CaCu2Ga5 (Immm) was studied in r2SCAN meta-GGA, where its volume equals 17.0 Å³ per atom.
Within r²SCAN+rVV10, LaMgAgAs2 (P3m1) is found to have a volume of 23.6 Å³ per atom.
Within r²SCAN+rVV10, Bi2Ge2S7 (P1) is found to have a volume of 26.8 Å³ per atom.
MgScZrTi2N5 (R3m) was studied in r2SCAN meta-GGA, where its volume equals 10.5 Å³ per atom.
Measurements on LiPt (P-6m2) find a volume of 13.62 Å³/atom (diffraction). Within GGA-PBEsol, LiPt (P-6m2) is found to have a volume of 13.5 Å³ per atom.
Within r2SCAN meta-GGA, NaLiNd7Al3O16 (Cm) is found to have a volume of 12.1 Å³ per atom.
Within r2SCAN meta-GGA, La6Cu5Sb8 (I-4) is found to have a volume of 25.3 Å³ per atom.
K2Zn21Se22 (P-4m2) was studied in r²SCAN+rVV10, where its volume equals 22.8 Å³ per atom.
Within r²SCAN+rVV10, MgZn4O5 (P21) is found to have a volume of 11.7 Å³ per atom.
Within r²SCAN+rVV10, CsCdGa3Sn4Te4 (P-3m1) is found to have a volume of 37.0 Å³ per atom.
In experiments on ScAu2In (Fm-3m), the volume is 18.73 Å³/atom (diffraction). Within r2SCAN meta-GGA, ScAu2In (P4/mmm) is found to have a volume of 19.7 Å³ per atom.
Within r2SCAN meta-GGA, Si7C6 (P-4m2) is found to have a volume of 11.2 Å³ per atom.
Measurements on MgTe (P63mc) find a volume of 32.42 Å³/atom (diffraction). wurtzite MgTe was studied in r²SCAN+rVV10, where its volume equals 33.5 Å³ per atom.
Experimentally, La4Ga2O9 (P21/c) has a volume of 16.34 Å³/atom (diffraction). La4Ga2O9 cuspidine was studied in HSE06 hybrid DFT, where its volume equals 16.3 Å³ per atom.
When LaIr2Si2 (I4/mmm) is measured, the volume is 17.18 Å³/atom (diffraction). Within r²SCAN+rVV10, low-temperature LaIr2Si2 is found to have a volume of 17.5 Å³ per atom.
NaBa2Ca2B3N6 (C2/m) was studied in r2SCAN meta-GGA, where its volume equals 15.5 Å³ per atom.
Within HSE06 hybrid DFT, Li10BaLa4Al4SiO20 (I-42m) is found to have a volume of 11.4 Å³ per atom.
Li3In2AlTe6 (I-42d) was studied in r²SCAN+rVV10, where its volume equals 31.6 Å³ per atom.
Mg19OsS20 (R-3m) was studied in r²SCAN+rVV10, where its volume equals 17.3 Å³ per atom.
Within GGA-PBEsol, SrZr4N5 (R-3m) is found to have a volume of 12.7 Å³ per atom.
Within r2SCAN meta-GGA, AcB6 (Cmmm) is found to have a volume of 14.1 Å³ per atom.
MgTi2N2 (P4/nmm) was studied in r2SCAN meta-GGA, where its volume equals 11.7 Å³ per atom.
AgPH2 (P3_121) was studied in r2SCAN meta-GGA, where its volume equals 16.5 Å³ per atom.
Within r²SCANh, Ag15AuGa8B8O32 (I-4) is found to have a volume of 11.2 Å³ per atom.